We ran rMS-RPBEl on ordered ZrSe1.5Te0.5 (space group P-6m2, #187) (at the lattice parameters of Nb2Se3Te) and found that its density of electronic states g(E) within roughly 0.4 eV on either side of the Fermi level is 0.520 states/eV per atom. When CdHgZn3S5 (space group R3m) is calculated with SG4, the hole effective mass m_h* harmonically averaged over directions is 0.391 m0. We ran DFT (PBEsol) on ordered InAs0.8Sb0.2 (space group R3m, #160) (+1.5% uniaxial deformation along [11-20], cell otherwise fixed) and found that its energy relative to the unstrained structure is 1.690 meV atom⁻¹ and its uniaxial stress (tension positive) is 1.259 GPa. When LaAu2Si2 (space group I4/mmm) is calculated with hybrid DFT (HSE06) (remark: without LO-TO splitting), the highest-frequency Γ mode without LO–TO splitting is 418 cm-1. When magnesium gadolinium oxide (MgGd3O) (space group Pm-3m, #221) is calculated with N12 (remark: not the ground state), the atomic volume is 23.5 Å³ per atom. When ordered Si0.5Ge0.25Sn0.25 (space group P-4m2, #115) is calculated with PET-OMAD-S (machine-learned potential), the E_form is 0.10 eV per atom. As measured, MnO2 (P42/mnm) at ambient pressure has an ordered moment of 2.34 μB (for Mn). We ran AM05 on manganese dioxide (MnO2) (space group Pnnm, #58) (at p = 4.5 GPa) and found that its largest single-site spin moment (m_max) is 2.706 Bohr magnetons. We ran HSE03 on the Sc-Co-Sn compound ScCo2Sn (space group Fm-3m, #225) (remark: doubtful) and found that its minimum optical phonon frequency ω_min at the Γ point (imaginary modes negative) is 154.9 cm-1. When the La-Au-Mn compound LaAuMn2 (space group R3m, #160) is calculated with DFT (PBEsol) (remark: not the ground state), the E_form is 0.18 eV per atom. We ran DFT (r2SCAN) on VMo2CrO6 (space group R3) (remark: doubtful: the cells may be in different spin or electronic states, so their differences needn't come from the stated change) and found that its atomic volume is 9.8 Å³ per atom. We ran TASK on inverse Heusler GaCoTi2 (remark: doubtful) and found that its magnetic moment per atom is 0.51 Bohr magnetons per atom. We ran r2SCAN+D3(BJ) on barium yttrium copper sulfide (BaYCuS3) (space group Cmcm, #63) (+3.38% [001]/[010] shear strain) and found that its energy relative to the unstrained structure is 1.327 meV atom⁻¹ and its tangential stress is 0.566 GPa. When HfLuSbO6 (space group P312, #149) is calculated with DFT (r2SCAN), the effective mass of electrons is 0.44 m0. We ran r2SCAN+D3(BJ)-ATM on Mg4S5O3 (space group R3, #146) and found that its hole effective mass m_h* harmonically averaged over directions is 1.532 m0, its maximum phonon frequency at Γ (simulation cell) is 660.3 cm-1 and its enthalpy of mixing ΔH_mix from the Pa-3 end members MgO2 and MgS2 is 25.64 meV atom⁻¹. Experiment gives LaCuS2 (P21/c) a volume of 20.70 Å³/atom (diffraction). When lanthanum copper sulfide (LaCuS2) (space group P3m1, #156) is calculated with MACE-MPA-0 (machine-learned potential), the atomic volume is 23.2 Å³ per atom. When Ga2BP3 (space group Cmc2_1, #36) (uniaxially strained by -0.75% along [010]) is calculated with LC-ωPBE, the calculated E_g (direct) is 6.798 eV. We ran DFT (r2SCAN) on SnB2TiO6 (space group R-3, #148) (+1.6% equibiaxial strain in (11-20)) (remark: without LO-TO splitting) and found that its highest-frequency Γ mode without LO–TO splitting is 1213 cm-1. In the lab, PdSn2 (I41/acd) shows a volume of 21.37 Å³/atom (diffraction). We ran DFT (PBEsol) on the Pd-Sn compound PdSn2 (space group Fm-3m, #225) and found that its atomic volume is 22.3 Å³ per atom. When cesium lanthanum telluride (CsLaTe2) (space group R3m, #160) (uniaxially strained by -2.4% along [11-20]) is calculated with TASK, the calculated E_g (direct) is 3.210 eV. We ran r2SCAN+D3(BJ)-ATM on Ir2SbAsSe2 (space group P21) (-2.25% uniaxial strain along [001]) and found that its mean electronic dielectric constant ε_∞ is 15.66 and its long-wavelength refractive index n_∞ averaged over polarisation directions is 3.958. When titanium vanadium carbide (TiVC) (space group I4_1md, #109) is calculated with SevenNet-l3i5 (machine-learned potential) (remark: doubtful: it relaxed to a cell whose proportions differ from the given one's by over 8%), the minimum optical phonon frequency ω_min at the Γ point (imaginary modes negative) is 176.1 cm-1. We ran LDA (VWN) on platinum vanadium silicide (PtV2Si2) (space group P4/mbm, #127) and found that its calculated band-gap energy is 0.00 eV. We ran DFT (r2SCAN) on Al2SiSe (space group I-42d, #122) and found that its density is 2.853 g/cc, its ⟨d_NN⟩ is 2.447 Å, its a is 5.703 Å, its unit-cell edge length c is 11.53 Å and its ⟨d⟩ from the Se site to its 4 NNs is 2.546 Å. We ran DFT (PBEsol) on In3As2Sb (space group I-4m2, #119) and found that its a is 4.417 Å, its unit-cell edge length c is 18.64 Å, its density is 5.627 g/cc and its ⟨d_NN⟩ is 2.680 Å. We ran DFT (r2SCAN) on the Rh-Ni compound Rh4Ni (space group I4/m, #87) (at p = 5 GPa) and found that its density of electronic states g(E) within roughly 0.2 eV on either side of the Fermi level is 1.417 states/eV per atom. When the Ba-La-Zn-Sn compound BaLaZn2Sn2 (space group P-3m1, #164) is calculated with vdW-DF3-opt2, the density of electronic states g(E) within roughly 0.2 eV on either side of the Fermi level is 0.486 states/eV per atom. When the Fe-Cu compound Fe3Cu (space group P6_3/mmc, #194) is calculated with DFT (PBEsol), the density of electronic states g(E) within roughly 0.2 eV on either side of the Fermi level is 0.981 states/eV per atom, the electron spin polarization in an energy window around E_F is -1.39 % and the largest single-site spin moment (m_max) is 1.620 Bohr magnetons. We ran optB88-vdW on the Ti-Ru-Cu compound Ti4Ru3Cu (space group Pmmm, #47) and found that its density of electronic states g(E) within roughly 0.2 eV on either side of the Fermi level is 0.625 states/eV per atom. When LuAgSSe (space group R-3m) is calculated with hybrid DFT (HSE06), the calculated E_g (direct) is 2.360 eV and the hole effective mass m_h* harmonically averaged over directions is 0.975 m0. Measurements on InP (zincblende, F-43m) find a band gap of 1.42 eV (0 K). We ran M06-2X on indium phosphide (InP) (space group P4_2/mnm, #136) and found that its calculated band-gap energy is 3.85 eV. We ran DFT-LDA on PbHfO3 (space group R3m) and found that its E_form is -2.91 eV per atom. We ran DFT-LDA on ScSeH (space group P-6m2, #187) (remark: without LO-TO splitting) and found that its highest-frequency Γ mode without LO–TO splitting is 1092 cm-1.